formula & symmetry & system & functional & remark & highest zone-center phonon [cm-1] & experiment \\
\hline
LiGaC & P63/mmc & - & MACE-MPA-0 (machine-learned potential) & without LO-TO splitting & 601 & - \\
ordered Na$_2$S$_{0.5}$Se$_{0.5}$ & P4/mmm & -2% isotropic strain within the (001) plane & GGA-PBEsol & without LO-TO splitting & 243 & - \\
ordered TaW$_{0.5}$Mo$_{0.5}$C$_2$ & Amm2 & - & PET-OMat-S (machine-learned potential) & without LO-TO splitting & 659 & - \\
Ga2AlSb3 & P3m1 & - & DFT-LDA & without LO-TO splitting & 327 & - \\
PtSe2 & - & sheet, -0.5% uniaxial strain in its plane, at right angles to a shortest lattice vector & GGA-PBEsol & without LO-TO splitting & 230 & - \\
GeSi2 & I-4m2 & - & PET-OMat-S (machine-learned potential) & without LO-TO splitting & 472 & - \\
rock-salt VH & Fm-3m & - & r²SCAN & without LO-TO splitting & 1060 & - \\
ordered Ge$_{0.25}$Si$_{0.75}$ & Pmn2$_1$ & -1.5% isotropic strain within the (010) plane & GGA-PBEsol & without LO-TO splitting & 506 & Ge0.25Si0.75 (diamond-type random alloy, Fd-3m): highest zone-centre phonon 502 cm⁻¹ (film, 300 K, Raman scattering) \\
fluorite-type CoSi$_2$ & - & - & GGA-PBEsol & without LO-TO splitting & 345 & - \\
MoSSe & P$\bar{6}$m2 & - & PBE+D3(BJ) & without LO-TO splitting & 455 & MoSSe (Janus 2H-type monolayer, P3m1): highest zone-centre phonon 444 cm⁻¹ (monolayer, 10 K, Raman) \\
Janus SnSSe & P3m1 & +3.6% strain applied along the [11$\bar{2}$0] axis & PBE+D3(BJ) & without LO-TO splitting & 297 & - \\
ZrS2 & P-3m1 & -1.5% biaxial strain in the (0001) plane, other dimensions held & PBE+D3(BJ) & without LO-TO splitting & 336 & unstrained ZrS2 (1T trigonal (phase I), P-3m1): highest zone-centre phonon 332.7 cm⁻¹ (powder, Raman scattering) \\
IrCo$_2$NiAl$_4$ & Pmm2 & - & SevenNet-l3i5 (machine-learned potential) & without LO-TO splitting & 356 & - \\
Fe$_6$PdPt & P4/mmm & - & PET-OMat-S (machine-learned potential) & without LO-TO splitting & 268 & - \\
ordered InAs$_{0.5}$Sb$_{0.5}$ & P3m1 & at 3 GPa & optB88-vdW & without LO-TO splitting & 211 & - \\
Ge & P6$_3$/mmc & - & MACE-MPA-0 (machine-learned potential) & without LO-TO splitting & 92 & Ge (diamond, Fd-3m): highest zone-centre phonon 300.7 cm⁻¹ (single crystal, 298 K, Raman scattering) \\
ordered K$_{0.5}$Li$_{0.5}$Te & P6$_3$/mmc & - & GGA-PBE & without LO-TO splitting & 194 & - \\
Ge$_3$C & P2$_1$/m & - & GFN1-xTB (tight binding) & without LO-TO splitting & 566 & - \\
zinc-blende InP & F-43m & - & GGA-PBE & without LO-TO splitting & 290 & highest zone-centre phonon 302 cm⁻¹ (zinc blende, confocal micro-Raman) \\
CuAu-ordered GaSb$_{0.5}$As$_{0.5}$ & - & biaxially strained by +2.25% in the (100) plane, cell otherwise fixed & PW91 & without LO-TO splitting & 222 & - \\
tetragonal BiOCl & P4/nmm & +4.5% uniaxial strain along [110], other dimensions held & PBE+D3(BJ) & without LO-TO splitting & 446 & - \\
BaAl$_2$ZrO$_6$ & R32 & - & rigid-ion Morse (force field) & without LO-TO splitting & 866 & - \\
TiMn$_4$Al$_8$ & I4/mmm & - & MACE-MPA-0 (machine-learned potential) & without LO-TO splitting & 346 & - \\
1T-PtTe$_2$ & - & - & rev-vdW-DF2 & without LO-TO splitting & 164 & - \\